MACE-MPA-0 (machine-learned potential) gives rhombohedral ordered Mg0.5Hg0.5S (R3m) a volume of 25.1 Å³/atom. SCAN predicts that cubic ScN has a volume of 11.3 Å³/atom. In the lab, it shows a volume of 11.39 Å³/atom (diffraction). PET-MAD-S 1.6 (machine-learned potential) predicts that CoZnAsBr (R3m) (-2.4% biaxial strain in the (0001) plane) has a volume of 20.0 Å³/atom. DFT-r2SCAN gives rhombohedral ordered Sn0.375Si0.125Ge0.5 (R3) ((0001) biaxial strain, ε = +2%) a volume of 25.3 Å³/atom. r2SCAN+D3(BJ) predicts that orthorhombic ordered MoSe1.5Te0.5 (Imm2) ((010) biaxial strain, ε = -3%) has a volume of 20.8 Å³/atom. PW91 predicts that Sn6SSe5 (C2/m) has a volume of 27.9 Å³/atom. DFT-PBE gives orthorhombic Pb3Zr2TiO9 (Amm2) (at 2 GPa) a volume of 14.1 Å³/atom. DFT (LDA) predicts that tetragonal Ca3Zr2SnO9 (P4/mmm) (at 3 GPa) has a volume of 13.0 Å³/atom. DFT (LDA) predicts that bct Sn (I4/mmm) has a volume of 25.7 Å³/atom. As measured, Sn (I4/mmm) has a volume of 29.51 Å³/atom (diffraction). DFT-PBE predicts that tetragonal TaMoIn6 (P4/mmm) ((100) biaxial strain, ε = +1.5%) has a volume of 21.3 Å³/atom. MACE-MPA-0 (machine-learned potential) gives rhombohedral InGaZnO4 (R3m) a volume of 12.2 Å³/atom. r2SCAN+D3(BJ) gives hexagonal B2NP (P-6m2) (at 2 GPa) a volume of 12.4 Å³/atom. GFN1-xTB (tight binding) gives orthorhombic ordered Sn0.3Ge0.3Si0.4 (Imm2) ((001) biaxial strain, ε = -0.75%) a volume of 25.4 Å³/atom. PBE+D3(BJ) gives rhombohedral MgSnAs2 (R3m) a volume of 27.4 Å³/atom. DFT-r2SCAN predicts that rutile SnO2 has a volume of 12.1 Å³/atom. Experimentally, it has a volume of 11.92 Å³/atom (diffraction). DFT-r2SCAN gives cubic KSrNbSbO6 (F-43m) a volume of 13.7 Å³/atom.